vulcanite copper monotelluride, ε_biax = +4.5% in the (001) plane
functional: optPBE-vdW
volume per atom: 25.0 Å3/atom
experiment: unstrained CuTe (Pmmn): volume = 22.45 Å³/atom (diffraction)

Br₄HfI₂Rb₂ [C2/m], -1.2% [010] uniaxial strain
functional: PET-OMat-S (machine-learned potential)
volume per atom: 41.0 Å3/atom